First-principles data

At the HSE level, SnZnCu2S4 (space group I-4) shows a computed smallest direct gap of 1.43 eV, a computed band gap in the presence of spin-orbit coupling of 1.43 eV, a theoretical density of 4.51 g/cm³ and an E_compound − E_competing phases of -19 meV/atom. As measured, it has a density of 4.49 g/cm³ (tetragonal).
At the HSE level, Cu2Li2SiTe3Se (space group Pmn21) shows a computed smallest direct gap of 1.82 eV.
At the HSE level, ordered BeSe0.375S0.625 (space group P3m1) shows a computed smallest direct gap of 4.85 eV, a computed band gap in the presence of spin-orbit coupling of 3.65 eV, a theoretical density of 3.17 g/cm³ and an E_compound − E_competing phases of 24 meV/atom.
According to HSE, ZnCu2SiTe4 (space group Pc) has a computed smallest direct gap of 1.55 eV and a computed band gap in the presence of spin-orbit coupling of 1.10 eV. In experiments on ZnCu2SiTe4 (stannite, I-42m), the band gap is 1.47 eV (300 K, direct). In experiments on ZnCu2SiTe4 (tetragonal, I-42m), the band gap is 1.47 eV.
According to HSE, Mo2Ba3O6N2 (space group R-3m) has a computed smallest direct gap of 4.50 eV.
At the HSE level, Cu3Ag3P2S8 (space group P1) shows a computed smallest direct gap of 2.52 eV, a computed band gap in the presence of spin-orbit coupling of 2.39 eV, a theoretical density of 4.41 g/cm³ and an E_compound − E_competing phases of 6 meV/atom. Measurements on Ag1.5Cu1.5PS4 (alloy, Pmn21) find a band gap of 2.37 eV (diffuse reflectance).
At the HSE level, Hg4SiTe6 (space group P213) shows a computed smallest direct gap of 0.45 eV.
According to HSE, Zr3HfSr2Ba2O12 (space group P21/c) has a computed smallest direct gap of 5.13 eV and a computed band gap in the presence of spin-orbit coupling of 5.11 eV.
According to HSE, hexagonal antiperovskite Ba3SbN (space group P63/mmc) has a computed smallest direct gap of 1.48 eV and a computed band gap in the presence of spin-orbit coupling of 1.34 eV.
According to HSE, SrLuCuS3 (space group Cmcm) has a computed smallest direct gap of 2.49 eV and a computed band gap in the presence of spin-orbit coupling of 2.25 eV.
According to HSE06+D3, BaS (space group Cmcm) has a computed smallest direct gap of 2.89 eV, a computed band gap in the presence of spin-orbit coupling of 2.84 eV, a theoretical density of 4.90 g/cm³ and an E_compound − E_competing phases of 108 meV/atom. In experiments on BaS (cubic, Fm-3m), the density is 4.33 g/cm³ (theoretical density). In experiments on BaS (phase not stated), the smallest direct gap is 3.94 eV (2 K, at X). In experiments on BaS (rock salt, Fm-3m), the band gap is 3.8 eV (indirect).
At the HSE level, ordered BeTe0.25Se0.75 (space group Pmn21) shows a computed smallest direct gap of 3.70 eV.
At the HSE level, Ca3GeO (space group R-3m) shows a computed smallest direct gap of 1.23 eV, a computed band gap in the presence of spin-orbit coupling of 1.19 eV, a theoretical density of 3.26 g/cm³ and an E_compound − E_competing phases of 29 meV/atom. As measured, Ca3GeO (Imma) has an optical gap of 0.8 eV (from a Tauc plot for a direct gap, at room temperature, by diffuse reflectance, on a pressed powder) and a band gap of 0.8 eV (powder, diffuse reflectance).
At the HSE level, TaCu2RbSe4 (space group Ama2) shows a computed smallest direct gap of 2.61 eV and a computed band gap in the presence of spin-orbit coupling of 2.56 eV.
At the r2SCAN+rVV10 level, Al2MgSb2Te (space group Imm2) shows a computed smallest direct gap of 2.03 eV.
According to HSE, Na2Si2O5 (space group P21/c) has a computed smallest direct gap of 6.38 eV.
According to r²SCAN, PbBe2BPO7 (space group Pc) has a computed smallest direct gap of 5.13 eV.
According to HSE, AlGeTe (space group R-3m) has a computed smallest direct gap of 1.14 eV and a computed band gap in the presence of spin-orbit coupling of 1.07 eV.
According to HSE, Sr3TeO6 (space group R-3) has a computed smallest direct gap of 4.73 eV and a computed band gap in the presence of spin-orbit coupling of 4.59 eV.
According to HSE, BeZnS2 (space group Pmc21) has a computed smallest direct gap of 4.46 eV, a theoretical density of 3.39 g/cm³ and an E_compound − E_competing phases of 31 meV/atom.
At the HSE level, PbZn2O4 (space group P4122) shows a computed smallest direct gap of 1.95 eV and a computed band gap in the presence of spin-orbit coupling of 1.96 eV.
At the HSE level, KBaYH6 (space group F-43m) shows a computed smallest direct gap of 3.48 eV and a computed band gap in the presence of spin-orbit coupling of 3.23 eV.
At the HSE level, 2H-VS2 (space group P63/mmc) shows a computed smallest direct gap of 0.93 eV.
At the HSE level, WBaS4 (space group I41/acd) shows a computed smallest direct gap of 2.78 eV and a computed band gap in the presence of spin-orbit coupling of 2.78 eV.